First-principles data

SiO<sub>2</sub> (P1, No. 1) by GGA-PBEsol → volume per atom 17.2 Å³ per atom; vs lab value: volume 14.74 Å³/atom (diffraction)
Ba<sub>2</sub>LaTaO<sub>6</sub> (C2/m, No. 12) by SevenNet-0 (machine-learned potential) → volume per atom 16.6 Å³ per atom
SrIrCuZn (R3m, No. 160) by PBEsol+U → volume per atom 20.8 Å³ per atom
CaRh<sub>2</sub>GaSi (I4mm, No. 107) by r²SCAN → volume per atom 17.4 Å³ per atom
ordered Ti<sub>3</sub>In<sub>0.5</sub>Ga<sub>0.5</sub> (P-6m2, No. 187) by SCAN+rVV10 → volume per atom 16.9 Å³ per atom
SnO (P2<sub>1</sub>3, No. 198) by GGA-PBEsol → volume per atom 17.6 Å³ per atom; vs lab value: SnO (P4/nmm): volume 17.46 Å³/atom (diffraction)
V<sub>3</sub>N (P6<sub>3</sub>22, No. 182) by MS-B86bl → volume per atom 11.4 Å³ per atom
Sr<sub>2</sub>Sb<sub>2</sub>O<sub>7</sub> (Imma, No. 74) by TM → volume per atom 13.7 Å³ per atom
ZrTiPbN2 (Cmcm) by HSE → volume per atom 17.6 Å³ per atom
ordered Sn<sub>0.25</sub>Si<sub>0.75</sub> (P-4m2, No. 115), +3% uniaxial strain along [100] by SCAN → volume per atom 23.6 Å³ per atom
Ti<sub>2</sub>PdAl<sub>3</sub> (R-3m, No. 166) by HISS → volume per atom 15.7 Å³ per atom
IrLiIn<sub>2</sub> (Fm-3m, No. 225) by r²SCAN → volume per atom 17.0 Å³ per atom; vs lab value: volume 16.88 Å³/atom (diffraction)
ordered Hg<sub>0.6</sub>Zn<sub>0.4</sub>Se (R3m, No. 160) by PET-MAD-S 1.6 (machine-learned potential) → volume per atom 26.8 Å³ per atom
ordered Cd<sub>0.25</sub>Zn<sub>0.75</sub>S (R3m, No. 160), at 1.5 GPa by HSE → volume per atom 20.8 Å³ per atom
RbSr<sub>2</sub>Ca<sub>3</sub> (P4/mmm, No. 123) by PBEsol+D3(BJ) → volume per atom 46.6 Å³ per atom
Sr<sub>2</sub>Mn<sub>2</sub>OTe<sub>2</sub>F<sub>2</sub> (I4/mmm, No. 139), -1% uniaxial strain along [110] by HSE → volume per atom 20.4 Å³ per atom
Ru<sub>5</sub>Ge (P2/m, No. 10) by HSE → volume per atom 13.6 Å³ per atom
MgCdZn<sub>2</sub>Te<sub>4</sub> (R3m, No. 160) by r²SCAN+D3(BJ)-ATM → volume per atom 31.0 Å³ per atom
Sr<sub>3</sub>Cu<sub>2</sub>Mg<sub>2</sub>P<sub>4</sub> (P-3m1, No. 164) by LDA → volume per atom 20.6 Å³ per atom
TiVAlN (P-6m2, No. 187) by r²SCAN → volume per atom 12.3 Å³ per atom
Mg<sub>2</sub>YAg (F-43m, No. 216) by LDA → volume per atom 20.7 Å³ per atom
Li<sub>2</sub>MgZnAs<sub>2</sub> (P-4m2, No. 115) by r²SCAN → volume per atom 18.4 Å³ per atom
Ra2SrCaBr8 (C2/m) by r²SCAN → volume per atom 36.5 Å³ per atom
TiMoZn<sub>4</sub> (F-43m, No. 216) by GGA-PBEsol → volume per atom 13.8 Å³ per atom